hexagonal SnBaGe<sub>3</sub>O<sub>9</sub> (P-6c2) by PET-MAD-S 1.6 (machine-learned potential) -> average volume per atom 15.3 Å3/atom [observed: volume = 15.04 Å³/atom (diffraction)]
Ti2ZrNbGe2Si6 (C222), -0.8% biaxial strain in the (010) plane by PET-OMat-S (machine-learned potential) -> average volume per atom 15.3 Å3/atom